Simulation summary

Compound	Space group	Theory	Atomic volume [Å^3/atom]	observed
PdNiGe2	Pmn21	MACE-MPA-0 (machine-learned potential)	15.2	-
InGa₃C₃	P6̄m2	GGA-PBEsol	14.3	-
Na₃Cl₂Br	I4/mmm	r²SCAN	23.3	-
In₂AlPAs₂	Pm	PET-MAD-S 1.6 (machine-learned potential)	25.6	-
HgCdTe₂	I4̄2d	DFT-LDA	33.5	-
FeNiSn2	P6/mmm	MACE-MPA-0 (machine-learned potential)	17.7	-
WMoS4	P-6m2	DFT-LDA	17.0	-
K₃SbS₄	I4̄3m	r²SCAN	29.1	K3SbS4 (Cmc21): volume 29.12 Å³/atom (diffraction)